Calculated properties

Q: What does r2SCAN+SOC give for C1 Se4 Sn1 (space group C2/m, #12) (remark: doubtful: it includes the strain energy of another functional's geometry)?
A: The enthalpy of formation is 0.36 eV/atom.

Q: What does optB86b-vdW give for Co5 Th1 (space group P6/mmm, #191) (remark: doubtful: it includes the strain energy of another functional's geometry)?
A: The enthalpy of formation is -0.14 eV/atom.
In the lab, it shows a formation enthalpy of -102 kJ/mol (give or take 0.024, by direct synthesis calorimetry).

Task: estimate the WC result for ordered Sn$_{0.5}$Ge$_{0.5}$ (space group P-3m1, #164).
Answer: enthalpy of formation 0.12 eV/atom

Q: What does PBE+D3 give for In4Te2SeS (space group P3m1)?
A: The enthalpy of formation is -0.42 eV/atom.

Task: estimate the PET-MAD-S 1.6 (machine-learned potential) result for C1 Nb1 Si1 Ti1 (space group R3m, #160).
Answer: enthalpy of formation -0.70 eV/atom

Task: estimate the SevenNet-0 (machine-learned potential) result for Pb3MgO4 (space group P4/mmm).
Answer: enthalpy of formation -1.31 eV/atom

Q: What does AM05 give for Al1 B5 P6 (space group Cm, #8) (remark: doubtful: it includes the strain energy of another functional's geometry)?
A: The enthalpy of formation is -0.29 eV/atom.

Task: estimate the DFT-PBEsol result for Au1 In1 (space group R-3m, #166).
Answer: enthalpy of formation -0.14 eV/atom
Experiment gives Au1 In1 (phase not stated) a formation enthalpy of -10.8 kcal/mol (298.15 K).

Q: What does DFT-PBE give for Al3 Co4 Sm4 Sn1 (space group P6$_{3}$mc, #186)?
A: The enthalpy of formation is -0.32 eV/atom.

Q: What does LAK give for Pb2OS (space group P-4m2) (remark: doubtful: it includes the strain energy of another functional's geometry)?
A: The enthalpy of formation is -0.70 eV/atom.

Task: estimate the DFT-r2SCAN result for Hf3 Nb2 Se10 (space group I4/mmm, #139).
Answer: enthalpy of formation -0.82 eV/atom

Task: estimate the PBE+U result for Eu2 Pb1 Zn5 (space group Cmcm, #63).
Answer: enthalpy of formation -0.28 eV/atom